Calculated properties

We ran WC on ruthenium dioxide [P42/mnm, No. 136] (external pressure of 6 GPa) and found that its volume is 10.2 Å³ per atom. In experiments on RuO2 (P42/mnm) at ambient pressure, the volume is 10.46 Å³/atom (diffraction).
When hcp Ir [P63/mmc] (-2% biaxial strain in the (0001) plane) is calculated with PBEsol, the volume is 13.8 Å³ per atom. As measured, unstrained Ir (Fm-3m) has a volume of 14.15 Å³/atom (diffraction).
When B20 manganese monosilicide [P213, No. 198] (uniaxially strained by +0.8% along [111]) is calculated with LDA, the volume is 11.0 Å³ per atom. When unstrained MnSi (P213) is measured, the volume is 11.82 Å³/atom (diffraction).
When Nb4CN3 [Cmmm, No. 65] (+3% shear, axes [001] and [100]) is calculated with r2SCAN, the density of states within about 0.2 eV of the Fermi level is 0.373 states/eV per atom, the energy relative to the unstrained cell is 6.819 meV/atom and the shear stress is 6.871 GPa.
We ran PBEsol on NiRu [R-3m, No. 166] and found that its formation energy is 0.17 eV per atom.
We ran PET-OMat-S (machine-learned potential) on TiIr2NiSi4 [Pm, No. 6] and found that its volume is 14.1 Å³ per atom.
When LaY5Ta2O14 [C2/m] is calculated with mBJ, the mean electron effective mass is 1.96 electron masses.
When Cd6SeSTe4 [P3, No. 143] is calculated with Stillinger-Weber (force field), the volume is 31.2 Å³ per atom.
We ran PBE+D2 on B3N2P [C2/m] (remark: doubtful: it includes the strain energy of another functional's geometry) and found that its formation energy is -0.50 eV per atom.
When Hf2SnSe6 [Immm, No. 71] (external pressure of 1 GPa) is calculated with PBE, the volume is 24.2 Å³ per atom.
We ran PET-OMAD-S (machine-learned potential) on TaSi5Ge6 [P-4m2, No. 115] and found that its elastic constant C11 is 122.5 GPa, its elastic constant C12 is 36.98 GPa, its elastic constant C13 is 63.89 GPa, its elastic constant C33 is 125.2 GPa and its elastic constant C44 is -50.73 GPa.
When Mg3ZnO4 [Pmmm] (-2% uniaxial strain along [100]) is calculated with PBEsol, the lattice constant a is 2.933 Å, the lattice constant b is 4.252 Å, the lattice constant c is 5.987 Å, the density is 4.499 g/cm³, the mean distance to the nearest neighbour is 2.089 Å and the shortest distance from Zn to its first shell of neighbours is 2.120 Å.
We ran SCAN on GeSi3C3Sn [P3m1] (at 6 GPa) and found that its density of states within about 0.2 eV of the Fermi level is 0.219 states/eV per atom.
We ran PBEsol on MgAgAs-type LuAuSn (external pressure of 3 GPa) and found that its lowest optical phonon at the zone centre (negative if imaginary) is 145.2 cm⁻¹.
When CrPtPdNi [Cmmm] is calculated with PBE, the net magnetic moment is 0.59 μB per atom.
When IrRhAl6 [P-6m2, No. 187] is calculated with vdW-DF2, the density of states within about 0.2 eV of the Fermi level is 0.265 states/eV per atom.
When NiCdZn2O4 [Cm] is calculated with SevenNet-l3i5 (machine-learned potential), the volume is 13.4 Å³ per atom.
When LuYO3 [P3m1, No. 156] (external pressure of 10 GPa) is calculated with PW91 (remark: doubtful), the computed smallest direct gap is 4.814 eV.
When NaVO2 [R-3m] is calculated with PBEsol (remark: not the ground state), the density is 4.309 g/cm³, the mean distance to the nearest neighbour is 2.107 Å, the lattice constant a is 2.956 Å, the lattice constant c is 16.18 Å and the mean distance from the V site to its 6 nearest neighbours is 2.029 Å. Experiment gives NaVO2 (R-3m) a = 3.01, c = 16.07 Å (α-NaFeO2 type, approximate, recalculated lattice parameters).
When HgZn3S3Se [P3m1] is calculated with PBEsol, the formation energy is -0.59 eV per atom.
We ran r2SCAN on Bi3AsSeTe5 [Cm, No. 8] (in the Bi3SbSeTe5 lattice) and found that its mean distance to the nearest neighbour is 2.944 Å and its mean distance from the As site to its 6 nearest neighbours is 3.022 Å.
We ran PBEsol on CaLiNiP2 [I-4m2, No. 119] and found that its density of states within about 0.2 eV of the Fermi level is 0.256 states/eV per atom.
We ran PBE on YGa2N3 [Cmcm, No. 63] and found that its density is 6.332 g/cm³, its mean distance to the nearest neighbour is 2.031 Å, its lattice constant a is 4.711 Å, its lattice constant b is 12.72 Å, its lattice constant c is 4.734 Å and its mean distance from the Ga site to its 6 nearest neighbours is 2.256 Å.
We ran PBE on baddeleyite-type NbNO [P21/c, No. 14] (uniaxially strained by -3% along [001]) and found that its energy relative to the unstrained cell is 11.58 meV/atom and its uniaxial stress, positive in tension is -10.97 GPa.